Calculated properties

When Ag$_2$BeSnTe$_4$ [#121] (start: HSE06) is calculated with G0W0@HSE06, the min. E$_g$^dir (G0W0, HSE06 start) is 0.49 eV and the smallest vertical gap relative to the band gap E$_g$, both from HSE06-based G₀W₀ is 0.00 eV.
We ran G0W0@HSE06 on silver tantalate [#167] (start: HSE06) and found that its min. E$_g$^dir (G0W0, HSE06 start) is 4.10 eV and its smallest vertical gap relative to the band gap E$_g$, both from HSE06-based G₀W₀ is 0.09 eV.
When PmN [Fm-3m] (start: HSE06) is calculated with G0W0@HSE06 (remark: 4f levels left out), the min. E$_g$^dir (G0W0, HSE06 start) is 1.05 eV and the smallest vertical gap relative to the band gap E$_g$, both from HSE06-based G₀W₀ is 0.16 eV.
We ran G0W0@HSE06 on chalcopyrite cadmium germanium arsenide (start: HSE06) and found that its min. E$_g$^dir (G0W0, HSE06 start) is 0.53 eV and its smallest vertical gap relative to the band gap E$_g$, both from HSE06-based G₀W₀ is 0.00 eV. When it is measured, the band gap is 0.57 eV.